PBEsol gives chalcopyrite AgInSe$_{2}$ an elastic constant C44 of 19.86 GPa, a Poisson's ratio (Hill average) of 0.378, a longitudinal speed of sound in a polycrystal of 3.555 km/s, a transverse speed of sound in a polycrystal of 1.572 km/s and an elastic Debye temperature of 175.4 K. In the lab, it shows a longitudinal speed of sound of 3.296 km/s (tetragonal chalcopyrite, ceramic, ultrasonic resonance interference), a transverse speed of sound of 1.515 km/s (tetragonal chalcopyrite, ceramic, ultrasonic resonance interference) and a Debye temperature of 138 K (chalcopyrite, single crystal).
MACE-MPA-0 (machine-learned potential) gives Nb$_{2}$FeZn (P4/mmm) an elastic constant C44 of 53.14 GPa, a Poisson's ratio (Hill average) of 0.382, a longitudinal speed of sound in a polycrystal of 5.298 km/s, a transverse speed of sound in a polycrystal of 2.312 km/s and an elastic Debye temperature of 311.9 K.
PET-OMat-S (machine-learned potential) gives Ti$_{2}$Mn$_{2}$Rh$_{2}$AlGe (P$\bar{4}$m2) an elastic constant C44 of 96.40 GPa, a Poisson's ratio (Hill average) of 0.280, a longitudinal speed of sound in a polycrystal of 6.417 km/s, a transverse speed of sound in a polycrystal of 3.546 km/s and an elastic Debye temperature of 494.2 K.
MACE-MPA-0 (machine-learned potential) predicts that Ga$_{4}$B$_{3}$P$_{7}$ (R3) has an elastic constant C44 of 42.51 GPa, a Poisson's ratio (Hill average) of 0.279, a Vickers hardness (empirical estimate) of 7.175 GPa, a longitudinal speed of sound in a polycrystal of 6.364 km/s, a transverse speed of sound in a polycrystal of 3.525 km/s and an elastic Debye temperature of 460.3 K.
SevenNet-l3i5 (machine-learned potential) predicts that Bi$_{6}$O$_{8}$S (R$\bar{3}$) has an elastic constant C44 of 11.53 GPa, a Poisson's ratio (Hill average) of 0.016, a longitudinal speed of sound in a polycrystal of 2.124 km/s, a transverse speed of sound in a polycrystal of 1.490 km/s and an elastic Debye temperature of 180.9 K.
MACE-MPA-0 (machine-learned potential) predicts that RhGa$_{2}$ (P4/mmm) has an elastic constant C44 of 38.30 GPa, a Poisson's ratio (Hill average) of 0.321, a longitudinal speed of sound in a polycrystal of 4.893 km/s, a transverse speed of sound in a polycrystal of 2.512 km/s and an elastic Debye temperature of 324.5 K.
PBEsol predicts that Sn (P4$_{3}$2$_{1}$2) has an elastic constant C44 of 25.34 GPa, a Poisson's ratio (Hill average) of 0.244, a Vickers hardness (empirical estimate) of 3.575 GPa, a longitudinal speed of sound in a polycrystal of 3.238 km/s, a transverse speed of sound in a polycrystal of 1.884 km/s and an elastic Debye temperature of 201.3 K. Measurements on Sn (I41/amd) find a Poisson's ratio of 0.34 (298 K), a longitudinal speed of sound of 3320 m/s (298 K, rolled), a transverse speed of sound of 1.7 km/s (isotropic) and a Debye temperature of 200 K (calorimetric, limit T to 0 K). Measurements on Sn (bct, I41/amd) find a Vickers hardness of 5 kgf/mm² (annealed).
SevenNet-0 (machine-learned potential) gives TaRhCoHg (I$\bar{4}$m2) (remark: doubtful: it relaxed to a cell whose proportions differ from the given one's by over 8%) an elastic constant C44 of 53.96 GPa, a Poisson's ratio (Hill average) of 0.455, a longitudinal speed of sound in a polycrystal of 4.028 km/s, a transverse speed of sound in a polycrystal of 1.152 km/s and an elastic Debye temperature of 155.9 K.